Zr-Fe-Al compound Zr2FeAl3 in No. 166, Zr_Fe^{0} defect, supercell of 24 atoms / PBEsol (remark: doubtful) / electron spin polarization in an energy window around EF: -5.43 % / total spin moment per cell: 4.366 Bohr magnetons
Ag-Cu-Al compound AgCuAl3 in No. 107, Cu_Ag^{0} defect, supercell of 45 atoms / LDA (remark: doubtful) / density of electronic states g(E) within roughly 0.4 eV on either side of the Fermi level: 0.327 states/eV per atom
La-In-Ga compound La4InGa2 in No. 166, (10-11) surface, film thickness 13.4 Å / HSE06 / vacuum work function: 2.66 eV
ruthenium cobalt silicide (RuCo3Si4) in No. 123 / PBEsol / unit-cell edge length a: 5.537 Å / c: 2.855 Å
lead tin telluride (PbSnTe2) in No. 38 / rev-vdW-DF2 (remark: doubtful: the gap is so narrow that the bands may be inverted) / electron effective mass: 0.17 m₀
Mg-In-Ga compound Mg6In8Ga in No. 148 / PET-MAD-S 1.6 (machine-learned potential) / Voigt–Reuss–Hill shear modulus: 9.10 GPa / Hill-averaged Young's modulus: 25.43 GPa / elastic tensor component C11: 51.72 GPa / elastic tensor component C12: 31.36 GPa / elastic tensor component C13: 37.64 GPa / elastic tensor component C33: 54.26 GPa
sodium lutetium chloride (Na3LuCl6) in No. 148, (10-10) surface, film thickness 8.1 Å / HSE06 / valence band maximum below the vacuum level: 7.89 eV
Ca-Ir-Sn compound Ca3Ir4Sn4 in No. 121, Cd_Sn defect, 1/12 substitution / HSE06 / density of electronic states g(E) within roughly 0.4 eV on either side of the Fermi level: 0.393 states/eV per atom
hafnium nitride (Hf2N) in No. 58 / MVS / density of electronic states g(E) within roughly 0.2 eV on either side of the Fermi level: 0.357 states/eV per atom
calcium cobalt carbide (CaCoC) in No. 129 / OFR2 / density of electronic states g(E) within roughly 0.4 eV on either side of the Fermi level: 0.410 states/eV per atom
Ga3In3P5As in No. 6, As_Ga^{0} defect (site 2 of 3), supercell of 24 atoms / r2SCAN / total spin moment per cell: 0.000 Bohr magnetons / highest spin magnetic moment among all atomic sites: 0.000 Bohr magnetons
Fe-Co-Pd compound FeCo3Pd2 in No. 156, (11-20) surface, film thickness 7.8 Å / HSEsol / density of electronic states g(E) within roughly 0.2 eV on either side of the Fermi level: 0.245 states/eV per atom / electron spin polarization in an energy window around EF: 1.47 % / highest spin magnetic moment among all atomic sites: 3.327 Bohr magnetons
wolframite-type MgMoO4 in P2/c, Hf substituting for Mg, 1 in 4 / r2SCAN / calculated max. energy gap near EF: 2.430 eV / calculated E_LUMO − E_HOMO: 0.052 eV; vs lab value: undoped MgMoO4 (C2/m): band gap = 4.97 eV (single crystal, optical absorption edge)
hafnium zirconium phosphide (HfZr3P4) in No. 156, V_P^{0} defect (site 3 of 4), supercell of 32 atoms / r2SCAN / average outward breathing displacement of the defect's nearest neighbours: 0.032 Å / largest atomic shift in the host crystal: 0.070 Å
stannite HgCu2GeTe4 (100), film thickness 15.3 Å / HSEsol+SOC / calculated minimum vertical band gap: 0.541 eV
Hf-Zn-Al-Ga compound HfZn3Al2Ga in No. 12 / LDA / density of electronic states g(E) within roughly 0.4 eV on either side of the Fermi level: 0.321 states/eV per atom